According to r2SCAN, Bi2SO5 (P1) (at 5 GPa) has a mean atomic volume of 13.2 Å³/atom.
According to PBEsol, Pb4SSeTe2 (Fmmm) has a mean atomic volume of 30.2 Å³/atom.
According to HSE06, HfMo5 (Cmmm) has a calculated E_gap of 0.00 eV.
According to PBEsol, Cs3NaAu2Sb2 (Pm) (remark: doubtful) has an ε_s of 15.3.
At the r2SCAN level, NiV2O6 (Cmmm) (on the lattice of NiTa2O6) shows a maximum local spin moment of 1.643 μB.
At the r2SCAN level, LaPtSbO6 (P312) (remark: doubtful) shows a reciprocal of the direction-averaged inverse hole effective mass of 2.232 m_0.
According to MACE-MPA-0 (machine-learned potential), Cd7BeS6Se2 (P3m1) (-2% biaxial strain in the (11-20) plane) has a mean atomic volume of 25.2 Å³/atom.
At the SevenNet-l3i5 (machine-learned potential) level, CsY2F7 (Cmmm) shows a shear modulus (VRH average) of 28.18 GPa, a VRH-averaged elastic modulus E of 72.89 GPa, a Voigt-Reuss-Hill Poisson ratio ν_VRH of 0.293, an isotropic aggregate V_P of 4.910 km/s, an aggregate shear-wave velocity V_S of 2.656 km/s and a Debye temperature from elastic constants of 334.0 K.
At the PET-MAD-S 1.6 (machine-learned potential) level, AgPbSeF (P4/nmm) shows a bulk modulus K of 59 GPa.
According to r2SCAN, Al5Cd (Pmma) has a ρ of 3.924 g/cm3, a ⟨d_NN⟩ of 2.795 Å, an a of 9.197 Å, a lattice constant b of 2.870 Å, a c-axis length of 7.930 Å and a mean Cd-site bond distance (CN = 11) of 2.897 Å.
According to HSE06, chalcopyrite CuInTe2 (-2.25% uniaxial strain along [001], other dimensions held) has a ⟨d_NN⟩ of 2.639 Å, a d_min(In–first shell) of 2.795 Å and a longest In bond length in the first coordination shell of 2.795 Å.
At the OFR2 level, YAuOS (Cmme) (+1% biaxial strain in the (001) plane) shows a mean atomic volume of 17.4 Å³/atom.
According to HSE06, Sr2GeO4 (Ama2) has a calculated E_gap of 4.94 eV.
At the SCAN level, TiNi3Ge2 (P63/mmc) shows a calculated E_gap of 0.00 eV.
According to MS2, Y3MnAl3Ga2 (P-62m) has an electronic DOS in a window of about ±0.2 eV centered on the Fermi energy of 0.412 states/eV per atom, a spin polarization near E_F of -44.34 % and a maximum local spin moment of 3.014 μB.
At the vdW-DF-cx level, Bi2Sn3As6 (R3m) shows an electronic DOS in a window of about ±0.4 eV centered on the Fermi energy of 0.259 states/eV per atom.
At the r2SCAN level, V4Mn5 (I4/mmm) (+1.5% shear strain between [001] and [100]) shows an electronic DOS in a window of about ±0.2 eV centered on the Fermi energy of 0.853 states/eV per atom, a strain-induced change in total energy of 0.855 meV atom⁻¹ and a stress in shear of 1.496 GPa.
According to r2SCAN, GdCu2 (Imma) (+3% biaxial strain in the (001) plane) has a net spin moment of 2.47 Bohr magnetons per atom.
At the HSE06+BSE level, K2CeF6 (P-62m) (remark: doubtful) shows a binding energy E_b of the lowest-energy direct exciton of 2.632 eV and a photon energy of the first optically allowed exciton resonance of 2.000 eV.
At the PBEsol level, Al5PAs4 (Imm2) shows a formation energy of -0.46 eV per atom.
According to MACE-MPA-0+D3(BJ) (machine-learned potential), C4H8N2O3 (P2_1) (at 3 GPa) has a mean atomic volume of 7.5 Å³/atom. In experiments on C4H8N2O3 (P21) at ambient pressure, the volume is 8.03 Å³/atom (90 K, diffraction).
At the r²SCAN+rVV10 level, CoAsO4 (Pnc2) shows a formation energy of -1.38 eV per atom.
According to r2SCAN, Ni3Au3Sn2 (Pm) has an electronic DOS in a window of about ±0.2 eV centered on the Fermi energy of 0.496 states/eV per atom.
At the HSE06+D3 level, C18H12Br4 (P-1) (+2.4% biaxial strain in the (001) plane, other dimensions held) shows a ⟨d_NN⟩ of 1.233 Å, a d_min(H–first shell) of 1.081 Å and a longest H bond length in the first coordination shell of 1.088 Å.
According to rVV10, C8H4N2Se2 (P2_1/c) (remark: without LO-TO splitting) has a highest-frequency Γ mode without LO–TO splitting of 3126 cm-1.
According to PET-OMAD-S (machine-learned potential), SrMoAsO2 (P4/mmm) (remark: without LO-TO splitting) has a highest-frequency Γ mode without LO–TO splitting of 431 cm-1.
According to LDA, InGaPAs (Cm) (+1% uniaxial strain along [001]) has a strain-induced change in total energy of 0.732 meV atom⁻¹ and a uniaxial tensile stress (negative in compression) of 0.979 GPa.
At the MACE-MPA-0 (machine-learned potential) level, V2CrIr9 (P4/mmm) (remark: without LO-TO splitting) shows a highest-frequency Γ mode without LO–TO splitting of 222 cm-1.
According to PBEsol, Pt (R-3m) has an electronic DOS in a window of about ±0.2 eV centered on the Fermi energy of 1.843 states/eV per atom, a mean Fermi velocity ⟨v_F⟩ of 3.486 10⁵ m/s, a shear modulus (VRH average) of 59.40 GPa, a VRH-averaged elastic modulus E of 166.6 GPa, a stiffness matrix element C11 of 416.4 GPa and a stiffness matrix element C12 of 236.4 GPa. As measured, Pt (Fm-3m) has a shear modulus of 61 GPa (polycrystal, 291 K, pure, cast). As measured, Pt (fcc, Fm-3m) has a Young's modulus of 171 GPa (293 K, static).
At the WC level, TiAu2Al (P4/mmm) shows an electronic DOS in a window of about ±0.2 eV centered on the Fermi energy of 0.606 states/eV per atom, a mean Fermi velocity ⟨v_F⟩ of 4.982 10⁵ m/s, a spin polarization near E_F of 6.43 % and a maximum local spin moment of 0.598 μB.
According to BLYP, GaAs (P6_3/mmc) has an electronic DOS in a window of about ±0.2 eV centered on the Fermi energy of 0.564 states/eV per atom and a mean Fermi velocity ⟨v_F⟩ of 7.197 10⁵ m/s.
According to r2SCAN, Rb2CdGeSe4 (I-4) has a strong optical absorption onset E_onset at 10 μm⁻¹ of 2.656 eV, an optical reflectance for 589 nm light of 20.29 %, a refractive index at a wavelength of 589 nm of 2.638, an imaginary refractive index (589 nm) of 0.058, a refractive index at a wavelength of 193 nm of 1.938 and an imaginary refractive index (193 nm) of 1.548.